an independent-particle absorption spectrum (r2SCAN, shifted to HSE06's gap) gives spinel In$_{2}$ZnO$_{4}$ (gap: HSE06, wavelength: 589, thickness: 500) a computed energy of the absorption threshold above the fundamental gap of 0.50 eV, a refractive index n (λ = 589 nm) of 2.00 and a birefringence at a wavelength of 589 nm of 0.000. an independent-particle absorption spectrum (r2SCAN, shifted to HSE06's gap) gives ordered In$_{0.5}$Al$_{0.5}$S (P3m1) a computed energy of the absorption threshold above the fundamental gap of 0.35 eV, a birefringence at a wavelength of 589 nm of 0.839 and a refractive index n (λ = 589 nm) of 3.38. r2SCAN+U gives Sr3V5O12 (Ia-3d) (gap: own, wavelength: 700, thickness: 500) a computed energy of the absorption threshold above the fundamental gap of 0.03 eV, a computed Kane energy at the minimum direct band gap of 0.10 eV, a refractive index n (λ = 700 nm) of 2.30 and a birefringence at a wavelength of 700 nm of 0.272. an independent-particle absorption spectrum (r2SCAN+rVV10, shifted to HSE06's gap) gives InSiS$_{3}$ (P-31m) a computed energy of the absorption threshold above the fundamental gap of 0.82 eV, a birefringence at a wavelength of 589 nm of 0.245 and a refractive index n (λ = 589 nm) of 2.72. DFT (r2SCAN) predicts that Zn2SiO4 (R-3) (gap: own, wavelength: 589, thickness: 500) has a computed energy of the absorption threshold above the fundamental gap of 0.35 eV, a computed Kane energy at the minimum direct band gap of 0.00 eV, a refractive index n (λ = 589 nm) of 1.76 and a birefringence at a wavelength of 589 nm of 0.022. In experiments on it, the refractive index is 1.691 (willemite, at 589 nm) and the size of the birefringence is 0.03 (willemite, at 589 nm). an independent-particle absorption spectrum (r2SCAN, shifted to HSE06's gap) predicts that TeO$_{2}$ (P2$_{1}$2$_{1}$2$_{1}$) has a computed energy of the absorption threshold above the fundamental gap of 0.10 eV, a birefringence at a wavelength of 589 nm of 0.115 and a refractive index n (λ = 589 nm) of 2.32. In experiments on TeO2 (phase not stated), the refractive index is 2.26 (at 633 nm, circularly polarised light). In experiments on TeO2 (tellurite, Pbca), the size of the birefringence is 0.35 (single crystal, at 671 nm). an independent-particle absorption spectrum (r2SCAN, shifted to HSE06's gap) gives ordered GaSb$_{0.5}$P$_{0.5}$ (P-4m2) (gap: HSE06, wavelength: 589, thickness: 500) a computed energy of the absorption threshold above the fundamental gap of 0.19 eV, a refractive index n (λ = 589 nm) of 3.93 and a birefringence at a wavelength of 589 nm of 0.082. DFT (r2SCAN) gives Ga2SnTe (I-42d) (gap: own, wavelength: 589, thickness: 500) a computed energy of the absorption threshold above the fundamental gap of 0.09 eV, a computed Kane energy at the minimum direct band gap of 5.16 eV, a refractive index n (λ = 589 nm) of 4.62 and a birefringence at a wavelength of 589 nm of 0.009. an independent-particle absorption spectrum (r2SCAN, shifted to HSE06's gap) gives MgGe$_{2}$O$_{5}$ (Pbam) a computed energy of the absorption threshold above the fundamental gap of 0.54 eV, a birefringence at a wavelength of 589 nm of 0.043 and a refractive index n (λ = 589 nm) of 1.84. an independent-particle absorption spectrum (r2SCAN+rVV10, shifted to HSE06's gap) gives β-VAgO$_{3}$ (Cm) a computed energy of the absorption threshold above the fundamental gap of 0.16 eV, a birefringence at a wavelength of 589 nm of 0.268 and a refractive index n (λ = 589 nm) of 2.70. an independent-particle absorption spectrum (r2SCAN, shifted to HSE06's gap) predicts that Zr$_{2}$HfN$_{4}$ (Cmcm) has a computed energy of the absorption threshold above the fundamental gap of 0.78 eV, a birefringence at a wavelength of 589 nm of 0.635 and a refractive index n (λ = 589 nm) of 3.40. an independent-particle absorption spectrum (r2SCAN, shifted to HSE06's gap) gives dolomite-type CaSnB$_{2}$O$_{6}$ a computed energy of the absorption threshold above the fundamental gap of 0.40 eV, a birefringence at a wavelength of 589 nm of 0.075 and a refractive index n (λ = 589 nm) of 1.74. Experimentally, CaSnB2O6 (R-3) has a size of the birefringence of 0.118 (nordenskioldine) and a refractive index of 1.66 (at 589 nm, along c, mineral optical data). an independent-particle absorption spectrum (r2SCAN, shifted to HSE06's gap) predicts that Sb$_{2}$SeS$_{2}$ (Pnma) has a computed energy of the absorption threshold above the fundamental gap of 0.23 eV, a birefringence at a wavelength of 589 nm of 0.930 and a refractive index n (λ = 589 nm) of 3.77. an independent-particle absorption spectrum (r2SCAN+rVV10, shifted to HSE06's gap) gives Ga$_{2}$SiTe (I-42d) a computed energy of the absorption threshold above the fundamental gap of 0.49 eV, a birefringence at a wavelength of 589 nm of 0.018 and a refractive index n (λ = 589 nm) of 4.21. DFT (r2SCAN) gives Lu2Pt2O7 (Fd-3m) (gap: own, wavelength: 295, thickness: 500) a computed energy of the absorption threshold above the fundamental gap of 0.56 eV, a computed Kane energy at the minimum direct band gap of 0.03 eV, a refractive index n (λ = 295 nm) of 3.26 and a birefringence at a wavelength of 295 nm of 0.000. an independent-particle absorption spectrum (r2SCAN, shifted to HSE06's gap) predicts that ZrGe$_{2}$O$_{6}$ (P-31m) has a computed energy of the absorption threshold above the fundamental gap of 0.17 eV, a birefringence at a wavelength of 589 nm of 0.003 and a refractive index n (λ = 589 nm) of 2.01.